First-principles data

Cs2Rh3S6 [P-31m] by the learned potential PET-MAD, at its own relaxed structure and not DFT's => mean atomic volume of the MLFF-optimized structure 24.31 Å3/atom, MLIP formation energy (MLIP-relaxed structures) -0.828 eV per atom, ΔE_MLIP vs. competing phases (all phases MLIP-relaxed) 11 meV atom⁻¹
CsF3Tl [C2/m] by r²SCAN+rVV10 => enthalpy of formation -2.48 eV per atom
kappa-Na2O5Si2 by r²SCAN => mean atomic volume 12.9 Å3/atom; vs measured: volume = 13.07 Å³/atom (diffraction)
SrMg4Sb2Te2 [P-3m1] by r²SCAN => maximum eigenvalue of the hole effective-mass tensor 6.13 m₀, separation ΔE between the top valence band and the next lower band at the hole band edge 0.00 eV, minimum interband spacing to the next-higher band over near-edge electron states 0.21 eV, smallest energy separation to the next band among states near the valence band maximum 0.00 eV, electron Fermi surface complexity factor (r2SCAN) 5.0